First-principles data

HSE06 predicts that NaBa4Ta3O12 in Im-3m has an a-axis length of 8.276 Å, a volumetric mass density of 7.658 g/cm3 and an average nearest-neighbor distance of 2.168 Å.

HSE06 predicts that LiAgAl2Se4 in I-4 has a calculated Eg of 3.13 eV.

r2SCAN predicts that Ru2Co2Ni3 in Cmmm has a net magnetization of 1.23 Bohr magnetons per atom.

PBEsol+DMFT gives TaTiAl6 in Cmme (at 8 GPa) a calculated Eg of 0.00 eV.

SCAN gives Sn5Si10C in P3m1 a DOS near EF (about ±0.4 eV) of 0.145 states/eV per atom.

SCAN predicts that Ca2GeO4 in Ama2 (using the Sr2GeO4 cell parameters) (remark: doubtful) has a mh* (harmonic average over directions) of 1.215 m_0.

PBEsol gives L10 PtFe in P4/mmm (under biaxial strain of +1.6% in the (001) plane) (remark: not the ground state) a perpendicular strain ε⊥ along the (001) normal of -1.634 %.

In experiments on CoNi3 (alloy, Fm-3m), the ordered moment is 1.9 μB (for Co, neutron diffuse scattering). PBEsol gives CoNi3 in I4/mmm a DOS near EF (about ±0.2 eV) of 1.281 states/eV per atom, a Fermi velocity averaged over the Fermi surface of 2.542 10⁵ m/s, a spin polarization ratio near the Fermi energy of -74.95 %, a max. atomic spin moment ms of 1.691 Bohr magnetons, a MAE per atom (> 0 for easy axis) of 0.034 meV atom⁻¹ and a MCA energy density (+ easy axis, − easy plane) of 0.518 MJ/m³.

As measured, WO3 (P21/c) has an electron mass of 0.9 m_e (298 K, approximate value). PBEsol gives WO3 in P-42_1m (remark: doubtful) a me* of 0.35 m_0.

MS-B86bl predicts that Sc5Ni in C2/m (under 4 GPa) has a calculated Eg of 0.00 eV.

PBEsol predicts that Rh2NiAl4 in R-3m (-4.5% biaxial strain in the (0001) plane, other dimensions held) has a calculated Eg of 0.00 eV.

PBEsol predicts that InBN2 in R3m has a lowest optical phonon frequency at Γ (imaginary shown as negative) of 159.3 cm^-1.

mBEEF gives YRh2Al2 in I4/mmm a calculated Eg of 0.00 eV.

HSE06 predicts that Hf2TiCrN4 in P2/m has a max. atomic spin moment ms of 2.517 Bohr magnetons.

HSE06 predicts that Cr4C3O in Cmmm has a DOS near EF (about ±0.2 eV) of 0.122 states/eV per atom, a spin polarization ratio near the Fermi energy of 54.51 % and a max. atomic spin moment ms of 2.667 Bohr magnetons.

HSE06 predicts that ZnInBiTe in R3m has a calculated Eg of 0.00 eV.

PBEsol gives MnIn12 in Im-3 (under 3 GPa) a net magnetization of 0.21 Bohr magnetons per atom.

PBEsol predicts that V5Tl in Cmmm has a DOS near EF (about ±0.2 eV) of 0.763 states/eV per atom, a VRH shear modulus G of 77.13 GPa, a Young's modulus E in the Hill approximation of 201.5 GPa, a VRH Poisson's ratio of 0.306, an isotropic aggregate VP of 5.583 km/s and a shear sound speed (polycrystalline) of 2.950 km/s.

PET-MAD-S 1.6 (machine-learned potential) predicts that BeZn3S4 in P-43m (remark: without LO-TO splitting) has a highest optical phonon frequency at Γ of 510 cm^-1.

r²SCAN-L gives YGa3 in I4/mmm (remark: doubtful: it includes the strain energy of another functional's geometry) a ΔEf of -0.47 eV per atom.

r²SCAN+rVV10 gives 2H-VS2 in P63/mmc (+1.2% shear strain between [1-100] and [0001]) a DOS near EF (about ±0.2 eV) of 0.177 states/eV per atom, a spin polarization ratio near the Fermi energy of -47.93 % and a max. atomic spin moment ms of 0.984 Bohr magnetons.

PET-OMat-S (machine-learned potential) gives In2Ga2Bi2AsSb in C2 a lowest optical phonon frequency at Γ (imaginary shown as negative) of 31.76 cm^-1.

HSE06 gives Zn4As3P5 in P1 a volumetric mass density of 4.165 g/cm3, an average nearest-neighbor distance of 2.296 Å, an a-axis length of 5.155 Å, a lattice constant b of 5.236 Å, a lattice constant c of 9.472 Å and a mean Zn-site bond distance (CN = 4) of 2.429 Å.

PET-MAD-S 1.6 (machine-learned potential) predicts that MgPd5Hg2 in I4/mmm has a bulk modulus B0 of 121 GPa.

Stillinger-Weber (force field) gives Hg3ZnS4 in P-43m (P-42m atomic arrangement) a mean atomic volume of 23.8 A^3/atom.

HSE12 gives Ba2PdNiSb2 in P-6m2 a calculated Eg of 0.00 eV.

PBEsol+D3(BJ) predicts that BaHgSn in P6_3/mmc (remark: doubtful) has a DOS near EF (about ±0.2 eV) of 0.196 states/eV per atom.

WC predicts that Li2AgF3 in P-3m1 has a ΔEf of -2.37 eV per atom.

r2SCAN gives Lu6Se5 in C2/m (+1.6% biaxial strain in the (001) plane, other dimensions held) a DOS near EF (about ±0.4 eV) of 0.542 states/eV per atom and a mean in-plane stress σ∥ (positive = tensile) of 2.651 GPa.

PBEsol predicts that SrZnOTe in P63mc has a lowest optical phonon frequency at Γ (imaginary shown as negative) of 37.45 cm^-1, an average high-frequency dielectric constant of 6.283 and an isotropically averaged refractive index n(λ → ∞) of 2.507.

SevenNet-0 (machine-learned potential) gives Ba2ZrGeO6 in P4/mmm (remark: without LO-TO splitting) a highest optical phonon frequency at Γ of 698 cm^-1.

PBEsol predicts that IrTi4Al5 in P4/mmm has a C33 of 172.8 GPa, a C44 of 119.4 GPa, a VRH Poisson's ratio of 0.251, an isotropic aggregate VP of 6.552 km/s, a shear sound speed (polycrystalline) of 3.779 km/s and an elastic-constant Debye temperature TD of 501.8 K.